Calculated properties

Cs2Ba3(P2O7)2 [#19], at the r2SCAN geometry; DD-RSH-CAM with r²SCAN's spin-orbit coupling; calculated E_gap: 9.24 eV
K2CuGa3Se6 [#15]; r²SCAN0; calculated E_gap: 3.32 eV
fluorite cerium dioxide, at the r2SCAN geometry; PBE0; calculated E_gap: 4.29 eV [measured: band gap 3.23 eV (fluorite, diffuse reflectance)]
orthorhombic dicalcium germanide, at the r2SCAN geometry; an optimally tuned hybrid with spin-orbit coupling; calculated E_gap: 0.71 eV
cubic indium arsenide [#216], cell and ions relaxed in r2SCAN+rVV10; HSE06 hybrid DFT; calculated E_gap: 0.43 eV [measured: band gap 0.36 eV (cubic, 300 K)]
BaHgSe2 [#26]; r²SCANh; calculated E_gap: 1.67 eV [measured: band gap 1.56 eV (optical diffuse reflectance spectroscopy)]
α-dibismuth trimolybdenum dodecaoxide; revTPSS; calculated E_gap: 2.53 eV [measured: band gap 2.88 eV]
sodium trihydrogen selenite [#14], at the r2SCAN geometry; DD-r²SCANH with spin-orbit coupling; calculated E_gap: 7.73 eV [measured: optical gap 4.9 eV (single crystal, 298 K, approximate value, optical absorption edge)]